Simulation summary

## Lu2O3 (R-3c)
DFT-PBE results
cell volume per atom: 13.6 Å^3/atom
measured: Lu2O3 (I213): volume 13.94 Å³/atom (diffraction)